Simulation summary

zinc tin nitride (ZnSnN2) (space group P-6m2) by PBEsol+D3(BJ) => density of states within about 0.2 eV of the Fermi level 0.241 states/eV per atom
cubic perovskite CsCaBr3 (space group Pm-3m) by DFT-PBEsol => volume 36.0 Å³/atom
NbSiC2 (space group P3m1) by DFT-PBEsol => lattice constant a 3.204 Å, lattice constant c 21.73 Å, density 4.985 g/cm³, mean distance to the nearest neighbour 1.963 Å, shortest distance from C to its first shell of neighbours 1.893 Å, longest distance from C to its first shell of neighbours 2.163 Å
SiPb (space group P63/mmc) by DFT-PBE => formation energy 0.58 eV/atom
RuCoNiGe6 (space group P3m1) by DFT-PBE => formation energy -0.11 eV/atom
Ag3Li3Ga2 (space group P-6m2) by MACE-MPA-0 (machine-learned potential) (remark: without LO-TO splitting) => highest zone-center phonon 361 cm-1
α-cristobalite aluminum orthophosphate by DFT-r2SCAN => volume 14.7 Å³/atom [observed: AlPO4 (P3221): volume = 12.88 Å³/atom (298 K, diffraction)]
Ga2AlSbAs2 (space group I-4m2) by TPSS => hole mass (harmonic mean over directions) 0.084 m_e
NaAsF4 (space group R-3m) by rev-vdW-DF2 (remark: doubtful: it includes the strain energy of another functional's geometry) => formation energy -2.24 eV/atom
Y2ScInN4 (space group I4/mmm), +2% biaxial strain in the (110) plane by revPBE => calculated band gap 0.19 eV
4H-germanium by PET-OMAD-S (machine-learned potential) => lowest optical phonon at the zone centre (negative if imaginary) 48.00 cm⁻¹
B-tantalum(V) oxide by PET-OMat-S (machine-learned potential) => volume 12.4 Å³/atom [observed: Ta2O5 (Pmmm): volume = 12.73 Å³/atom (diffraction)]
Ti2NbCN2 (space group Immm) by revPBE => calculated band gap 0.00 eV
Ca2In2O5 (space group Ima2), +1% biaxial strain in the (001) plane by DFT-PBE (remark: doubtful) => hole mass (harmonic mean over directions) 0.908 m_e
carbon dioxide (CO2) (space group P3221) by GW (G₀W₀@PBEsol) => calculated band gap 9.06 eV
Mg2PBr (space group R3m), in the unit cell of Mg2PI by GW (G₀W₀@PBE) => calculated band gap 1.40 eV
Hf2Zr3O10 (space group C2/m) by DFT-r2SCAN => electron effective mass 0.94 m_e
ZrVCoSi2 (space group I-4m2) by DFT-PBEsol => lattice constant a 3.722 Å, lattice constant c 10.35 Å, density 5.957 g/cm³, mean distance to the nearest neighbour 2.441 Å
SiGe (space group Pmma), -1.2% biaxial strain in the (100) plane by WC (remark: without LO-TO splitting) => highest zone-center phonon 493 cm-1 [observed: Si0.5Ge0.5 (diamond-type random alloy, Fd-3m): highest zone-centre phonon = 490 cm⁻¹ (film, 300 K, Raman scattering)]
TiReSe4, nanosheet by PBEsol+SOC => calculated band gap 0.00 eV
LiAgCO3 (space group P21/c), ordered P21 structure with 83% unlike-atom pairs by DFT-PBEsol => formation energy -1.35 eV/atom
zinc blende SiSn by DFT (LDA) => calculated band gap 0.45 eV
β-indium monoselenide, +1% (0001) biaxial strain by PBE+D3(BJ) => lattice constant a 4.067 Å, lattice constant c 16.62 Å, density 5.405 g/cm³, mean distance to the nearest neighbour 2.668 Å, shortest distance from Se to its first shell of neighbours 2.668 Å, longest distance from Se to its first shell of neighbours 2.668 Å [observed: unstrained InSe (hexagonal, P63/mmc): density = 5.55 g/cm³; unstrained InSe (β, P63/mmc): a = 4, c = 16.62 Å (exfoliated flakes, X-ray diffraction)]
rhombohedral BaTiO3 (space group R3m), -0.8% uniaxial strain along [0001] by GW (G₀W₀@LDA) => calculated band gap 3.89 eV [observed: unstrained BaTiO3 (P4mm): band gap = 3.1 eV (bulk)]
HfTiNi2Sn2 (space group Pmn21), +4.5% (100) biaxial strain by DFT-PBE (remark: without LO-TO splitting) => highest zone-center phonon 227 cm-1
GeSi3C4 (space group P3m1) by DFT-PBE => shear modulus (Hill average) 175.2 GPa, Young's modulus (Hill average) 407.9 GPa, elastic constant C11 460.1 GPa, elastic constant C12 99.17 GPa, elastic constant C13 50.18 GPa
Ru5Rh (space group Pmm2) by DFT-r2SCAN => volume 13.5 Å³/atom
Ga4PAs3 (space group R3m) by DFT-PBE => volume 23.0 Å³/atom
Mn3Pt (space group P63/mmc), under uniaxial strain of +1.5% in the [1-100] direction by DFT-PBE (remark: doubtful) => density of states at the Fermi level 0.488 states/eV per atom
Al7P4As2Sb (space group P1), in the unit cell of Ga7P4As2Sb by DFT-PBEsol => calculated smallest direct gap 0.559 eV
InAuS3 (space group Cc), -0.75% (001) biaxial strain by DFT-PBEsol => volume 22.8 Å³/atom
InGa3P3As (space group Cm) by PET-OMat-S (machine-learned potential) => volume 22.9 Å³/atom